First-principles data

Sc3SeP2 (Immm, orthorhombic) by PBEsol → lowest zone-centre optic mode frequency (negative when imaginary) 122.1 cm^-1
Ir2ZrCa (P4/mmm, tetragonal), biaxially strained by -3% in the (001) plane by HSE06 → lowest zone-centre optic mode frequency (negative when imaginary) 91.56 cm^-1
MgS2 (Pa-3), +1% biaxial strain in the (001) plane by r²SCAN → lowest zone-centre optic mode frequency (negative when imaginary) 126.5 cm^-1, directionally averaged lattice thermal conductivity κL at room temperature 10.62 W/mK, directionally averaged lattice thermal conductivity at room temperature without isotope scattering 10.88 W/mK
anti-CdI2-type Ti2O (P-3m1), +2% uniaxial strain along [1-100], other dimensions held by GFN1-xTB (tight binding) → lowest zone-centre optic mode frequency (negative when imaginary) 152.8 cm^-1
GaZnTiIn (Pmmm, orthorhombic) by HSE06 → lowest zone-centre optic mode frequency (negative when imaginary) 111.4 cm^-1
PbNa2Br4 (Cmmm, orthorhombic) by r²SCAN → lowest zone-centre optic mode frequency (negative when imaginary) 38.41 cm^-1, average ε∞ 3.347, long-wavelength refractive index n∞ averaged over polarisation directions 1.829
K3H2Cl (P-3m1) by PBEsol → lowest zone-centre optic mode frequency (negative when imaginary) 65.78 cm^-1, average ε∞ 2.664, long-wavelength refractive index n∞ averaged over polarisation directions 1.632, birefringence (ne − no) -0.002
TaYO4 (Cmc2_1, orthorhombic) by HSE06 → lowest zone-centre optic mode frequency (negative when imaginary) 75.24 cm^-1
delafossite AlCuO2 (R-3m, rhombohedral), biaxially strained by +2% in the (10-10) plane by LDA → lowest zone-centre optic mode frequency (negative when imaginary) 161.8 cm^-1, average ε∞ 5.696, long-wavelength refractive index n∞ averaged over polarisation directions 2.387 [experiment: unstrained AlCuO2 (R-3m): electronic permittivity = 3.6 (single crystal, along c, refractive index from interference fringes)]
Cd3ZnSSe2Te (Cm, monoclinic), ε = +3% along [010], all other strain components zero by PBEsol → lowest zone-centre optic mode frequency (negative when imaginary) 34.02 cm^-1
RbCs2I3 (P-3m1, trigonal) by r²SCAN → lowest zone-centre optic mode frequency (negative when imaginary) 34.22 cm^-1
YGd3O (Pm-3m, cubic), pressure: 0.5 GPa by HSE12s → lowest zone-centre optic mode frequency (negative when imaginary) 89.98 cm^-1
Hg4Se3Te (R3m, rhombohedral), biaxially strained by -2.4% in the (11-20) plane by r²SCAN → lowest zone-centre optic mode frequency (negative when imaginary) 13.37 cm^-1
As4Se3 (R-3m, rhombohedral), pressure: 1.5 GPa by rVV10 → lowest zone-centre optic mode frequency (negative when imaginary) 33.72 cm^-1
L1₂-ordered AgPt3, ε = +2% along [110], all other strain components zero by HSE06 → lowest zone-centre optic mode frequency (negative when imaginary) 117.3 cm^-1
Al2SSe2 (I4_1md, tetragonal) by r²SCAN → lowest zone-centre optic mode frequency (negative when imaginary) 68.30 cm^-1, directionally averaged lattice thermal conductivity κL at room temperature 4.946 W/mK, lattice thermal conductivity perpendicular to the c axis at room temperature 5.061 W/mK, directionally averaged lattice thermal conductivity at room temperature without isotope scattering 5.015 W/mK